Calculated properties

Within SCAN0, monoclinic scandium aluminate (space group P2_1/m) ((100)-plane biaxial strain: +3%, cell clamped out of plane) is found to have a theoretical direct gap Eg,dir of 7.611 eV.
Within DFT (r2SCAN), rhombohedral Zr2W3Al (space group R-3m) is found to have an e-ph resistivity at 300 K (I ∥ ab) of 27.10 μΩ cm, a phonon-limited electrical resistivity ρc at 300 K of 34.15 μΩ cm, a dimensionless electron–phonon coupling λel-ph of 0.574 and an electron mean free path at 300 K of 3.602 nm.
hexagonal SrPtCu (space group P-6m2) was studied in mBEEF, where its atomic volume equals 22.5 Å³/atom.
Within AM05, tetragonal titanium orthosilicate (space group I-4m2) is found to have an atomic volume of 10.1 Å³/atom.
Within DFT (PBEsol), cubic TaRh7 (space group Fm-3m) is found to have a lowest Γ-point phonon frequency excluding acoustic modes (imaginary reported as negative) of 102.2 cm-1, a dimensionless electron–phonon coupling λel-ph of 0.494 and an electron mean free path at 300 K of 6.097 nm.
CaRu2P2 (space group I4/mmm) was studied in DFT (r2SCAN), where its calculated density equals 6.264 g cm⁻³, its mean nearest-neighbour distance equals 2.488 Å, its unit cell dimension a equals 4.046 Å, its lattice parameter c equals 9.851 Å and its Ca-site bond length averaged over the 16 nearest neighbours equals 3.170 Å. In experiments on it, a = 4.044 Å (122-type tetragonal, powder XRD).
Within DFT (PBEsol), tetragonal Ir3ZnGa2 (space group P4/mmm) is found to have an atomic volume of 13.6 Å³/atom.
Within PET-OMAD-S+D3(BJ) (machine-learned potential), monoclinic ordered Ga0.5Al0.5As0.75Sb0.25 (space group C2) (biaxial ε∥ = -3%, (001) plane) is found to have an elastic strain energy of 15.79 meV/atom and a mean in-plane stress (negative in compression) of -3.643 GPa.
Within DFT (PBEsol), cubic Ta3In (space group Pm-3n) is found to have a lowest Γ-point phonon frequency excluding acoustic modes (imaginary reported as negative) of 64.42 cm-1.
Within r²SCAN+rVV10, tetragonal MgTl2SnS4 (space group I-42m) is found to have an atomic volume of 24.9 Å³/atom.
Within DD-RSH-CAM, Sr2ZnTe2F2 (space group P-4m2) (+3.6% biaxial strain in the (100) plane) is found to have a theoretical band-gap energy of 2.62 eV.
Within WC, cubic NaAu3ZrTe4 (space group P-43m) is found to have a theoretical direct gap Eg,dir of 0.741 eV.
Within DFT (PBEsol), hexagonal CaMg6Y (space group P-6m2) is found to have an average DOS within approximately ±0.2 eV of the Fermi level of 0.785 states/eV per atom, a Hill shear modulus of 14.40 GPa, a Young's modulus (Voigt–Reuss–Hill average) of 38.18 GPa, a C11 of 52.76 GPa, a C12 of 38.28 GPa and a C13 of 16.77 GPa.
Within DFT (r2SCAN), monoclinic RbAgAlF6 (space group C2) is found to have an average DOS within approximately ±0.2 eV of the Fermi level of 0.626 states/eV per atom.
tetragonal Pt3Cu (space group I4/mmm) was studied in HSE03, where its average DOS within approximately ±0.2 eV of the Fermi level equals 0.998 states/eV per atom and its mean carrier speed at the Fermi energy equals 3.124 10⁵ m/s.
Within DFT (r2SCAN), orthorhombic ordered Hg0.5Zn0.5S0.5Te0.5 (space group I2_12_12_1) (+1.5% [001] uniaxial strain) is found to have a distance from sulfur to the furthest atom in its first coordination sphere of 2.621 Å and an average transverse strain of -0.596 %.